compound; symmetry; case; experiment; functional; remark; result
ordered Sn0.5Ge0.5O; No. 26; -; -; rev-vdW-DF2; -; "ρ 5.316 g/cm^3; mean NN distance 1.989 angstrom; cell parameter a 3.235 angstrom; lattice constant b 4.647 angstrom; cell parameter along the c axis 9.281 angstrom; average nearest-neighbor distance at the 3-coordinate O site 2.061 angstrom"
InSc2BN4; Cm; -; -; r2SCAN; -; calculated Eg 1.07 eV
Bi1 Cs3; No. 225; under 2 GPa; -; rSCAN; -; atomic volume 45.0 Å³/atom
As1 Au1 Cl6 Cs2; No. 225; -; -; PET-MAD-S 1.6 (machine-learned potential); -; atomic volume 28.3 Å³/atom
In1 N4 Sc2 Y1; No. 123; -; -; PBEsol; doubtful; mh* (harmonic average over directions) 0.550 mₑ
AlN; F-43m; -; AlN (F-43m): highest zone-centre phonon 646 cm⁻¹ (film, infrared spectroscopic ellipsometry); PBE; without LO-TO splitting; highest-frequency Γ mode without LO–TO splitting 643 1/cm
Hf3ZrC4; R-3m; -2.25% uniaxial strain along [0001]; -; revTPSS; -; density of states within about 0.2 eV of the Fermi energy 0.141 states/eV per atom
Ag7 Li1; No. 225; -; -; LDA; -; density of states within about 0.2 eV of the Fermi energy 0.276 states/eV per atom
Ca1 Cs2 O12 V4; No. 123; -; -; PBE0; -; calculated Eg 4.73 eV
Nb1 O6 Pb2 Sc1; No. 25; -; -; TPSS; without LO-TO splitting; highest-frequency Γ mode without LO–TO splitting 726 1/cm
O6 Si2 Ti1; No. 21; -; -; r2SCAN; -; atomic volume 15.6 Å³/atom
ScIn3O6; Cm; -; -; MACE-MPA-0 (machine-learned potential); -; lowest zone-centre optic mode frequency (negative when imaginary) 59.77 1/cm
Pt3 Rh6 Ta1 Ti2; No. 25; at the lattice parameters of Ti2TaCo6Pt3; -; r2SCAN; -; density of states within about 0.4 eV of the Fermi energy 0.454 states/eV per atom
Au2 In1; No. 194; -; -; PBEsol; -; density of states within about 0.2 eV of the Fermi energy 0.284 states/eV per atom
La1 Na1 O6 Zr2; No. 225; -; -; PBE; -; calculated Eg^dir 2.535 eV
MnFe3Pt2Co2; Pmmm; -; -; r²SCAN+rVV10; -; calculated Eg 0.00 eV
Co1 Fe3 Ni1 Pt1; No. 99; -; -; EAM (force field); doubtful: it relaxed to a cell whose proportions differ from the given one's by over 8%; lowest zone-centre optic mode frequency (negative when imaginary) 108.2 1/cm
Bi1 Sb3 Se4 Te2; No. 6; (001) in-plane biaxial strain of +2.4%; -; r²SCAN+D3(BJ); -; atomic volume 30.1 Å³/atom
ordered Cd0.2Zn0.8Te; No. 119; +1% uniaxial deformation along [001]; -; PBE; -; mh* (harmonic average over directions) 0.191 mₑ
ordered MgTe0.75Se0.25; No. 215; -; -; LDA; -; atomic volume 30.6 Å³/atom
O9 Pb3 Sn2 Zr1; No. 65; -; -; r2SCAN; doubtful; mh* (harmonic average over directions) 1.546 mₑ
Bi1 Ga1 O3; No. 12; -; -; r2SCAN; -; electron band mass 0.55 mₑ
ordered Cd0.5Zn0.5O; No. 8; Cm ordered phase, 50% dissimilar pairs; -; r2SCAN; -; "ρ 6.198 g/cm^3; mean NN distance 2.021 angstrom"
Co1 Rh1; No. 221; -; -; r2SCAN; doubtful: it includes the strain energy of another functional's geometry; formation energy per atom -0.01 eV per atom